DFT results

Compound	Space group	Case	experimental value	Theory	Remark	Result
Cu2CoCrO4	No. 12	+2.4% biaxial strain in the (001) plane	-	HISS	-	highest spin magnetic moment among all atomic sites 2.620 Bohr magnetons; elastic strain energy 11.88 meV per atom; mean biaxial stress (tension positive) 7.474 GPa
TiIn6	Fm-3m	on the lattice of ZrIn6	-	WC	doubtful	highest spin magnetic moment among all atomic sites 0.000 Bohr magnetons
CaCo2O6	No. 162	-	-	HSE12s	-	highest spin magnetic moment among all atomic sites 0.556 Bohr magnetons
CuMg2As2O8	P-1	-	-	LDA+U	-	highest spin magnetic moment among all atomic sites 0.690 Bohr magnetons
MnPtCl6	No. 148	-	-	DFT-LDA	-	highest spin magnetic moment among all atomic sites 4.168 Bohr magnetons
LiCo2GaO4	No. 121	-	-	PBEsol+SOC	-	highest spin magnetic moment among all atomic sites 2.303 Bohr magnetons; maximum on-site orbital magnetic moment (absolute value) 0.178 Bohr magnetons
Ba2CoGe	No. 8	-	-	r2SCAN meta-GGA	doubtful	highest spin magnetic moment among all atomic sites 1.823 Bohr magnetons
elpasolite Cs2KCuF6	-	-1.6% biaxial strain in the (111) plane	-	r2SCAN meta-GGA	-	highest spin magnetic moment among all atomic sites 1.228 Bohr magnetons; elastic strain energy 1.890 meV per atom; mean biaxial stress (tension positive) -1.073 GPa
copper metavanadate (CuV2O6)	No. 2	+1% uniaxial strain along [001], other dimensions held	CuV2O6 (P-1): ordered moment 0.72 μB (for Cu, assuming one of two possible magnetic structures, extrapolated to 0 K, by neutron diffraction, on a powder)	WC	-	highest spin magnetic moment among all atomic sites 0.552 Bohr magnetons
K2SrNi2S4	C2/m	-	-	HSE06 hybrid DFT	-	highest spin magnetic moment among all atomic sites 1.514 Bohr magnetons
orthorhombic copper germanate	No. 51	-	-	HSE03	not the ground state	highest spin magnetic moment among all atomic sites 0.772 Bohr magnetons
MoTlOCl4	C2	-1.5% biaxial strain in the (100) plane	-	r2SCAN meta-GGA	-	highest spin magnetic moment among all atomic sites 0.469 Bohr magnetons